DFT results

[r2SCAN+rVV10] AgZn₂AlSe₄ (#82): mean atomic volume = 23 A^3/atom
[r2SCAN+U] GaV₂O₆ (#8): mean atomic volume = 11 A^3/atom
[r2SCAN+rVV10] zircon-type ScVO4 (I41/amd): mean atomic volume = 12 A^3/atom [lab value: volume 11.79 Å³/atom (296 K, diffraction)]
[r2SCAN+rVV10] TaMo₅ (#12): mean atomic volume = 16 A^3/atom
[r2SCAN] Fe8Pt (I4/mmm): mean atomic volume = 12 A^3/atom
[r2SCAN] CsCuHfTe₃ (#11): mean atomic volume = 34 A^3/atom
[PBEsol] zinc-blende FeN (F-43m): mean atomic volume = 9 A^3/atom [lab value: volume 9.99 Å³/atom (diffraction)]
[r2SCAN+rVV10] SnSe₂ (#14): mean atomic volume = 33 A^3/atom [lab value: SnSe2 (P-3m1): volume 25.64 Å³/atom (diffraction)]
[r2SCAN] Ca₉Sn₃O₂ (#164): mean atomic volume = 25 A^3/atom
[r2SCAN+rVV10] BaMg₂Se₃ (#63): mean atomic volume = 26 A^3/atom
[r2SCAN+U] Li₂TiGeO₅ (#129): mean atomic volume = 11 A^3/atom
[optB86b-vdW] Y3Si2 (P4/mbm): mean atomic volume = 23 A^3/atom
[r2SCAN] TaSbO₄ (#52): mean atomic volume = 14 A^3/atom [lab value: volume 13.37 Å³/atom (diffraction)]
[r2SCAN] Sr₂ZnAl₇ (#99): mean atomic volume = 22 A^3/atom
[PBEsol] HfZr3 (P63/mmc): mean atomic volume = 22 A^3/atom
[r2SCANh] RbAuS3 (C2/c): mean atomic volume = 29 A^3/atom
[r2SCAN+rVV10] GaSn₂Sb (#122): mean atomic volume = 32 A^3/atom
[r2SCAN] Ta₂Co (#140): mean atomic volume = 15 A^3/atom [lab value: volume 15.49 Å³/atom (diffraction)]
[r2SCAN+rVV10] NaY(SeO₃)₂ (#33): mean atomic volume = 14 A^3/atom [lab value: volume 14.68 Å³/atom (diffraction)]
[optB86b-vdW] arsenopyrite-type RhSb₂: mean atomic volume = 22 A^3/atom [lab value: volume 21.58 Å³/atom (diffraction)]
[r2SCAN+rVV10] Mo₃Te₃Br (#148): mean atomic volume = 26 A^3/atom
[r2SCAN] SrMg₂Pd (#63): mean atomic volume = 25 A^3/atom
[r2SCAN] V₄BeC₂ (#63): mean atomic volume = 10 A^3/atom
[HSEsol] Mg₂HgTe₃ (#44): mean atomic volume = 33 A^3/atom